compound & space group & case & functional & theoretical electronic band gap [eV] & experiment \\
\hline
Cu2TlSe2 & I4/mmm & +1.5% uniaxial strain along [100] & PBEsol & 0.0 & - \\
rhombohedral InLiCl$_4$ & R$\bar{3}$m & at a pressure of 6 GPa & HSE06@PBE & 3.6 & - \\
rhombohedral ScYB$_2$O$_6$ & R$\bar{3}$ & under biaxial strain of +1% in the (0001) plane & HSE03 & 6.2 & - \\
triclinic cupric tungstate & P$\bar{1}$ & +3% (010) biaxial strain, out-of-plane dimension fixed & PBE & 0.2 & unstrained CuWO4 (triclinic, wolframite-related, P-1): band gap = 2.3 eV (300 K, optical absorption) \\
monoclinic Sn$_2$Fe$_5$VGe$_2$ & Cm & - & PBE & 0.0 & - \\
rhombohedral lithium bismuthate & R$\bar{3}$ & - & optB86b-vdW & 1.3 & LiBiO3 (Pccn): optical gap = 1.7 eV (diffuse reflectance) \\
Cd3MgZn2O6 & P31m & - & PBE0@PBE & 2.5 & - \\
monoclinic GeSi$_2$N$_4$ & P2$_1$/m & shear strain of +3% between the [010] and [100] directions & PBE0@PBE & 5.7 & - \\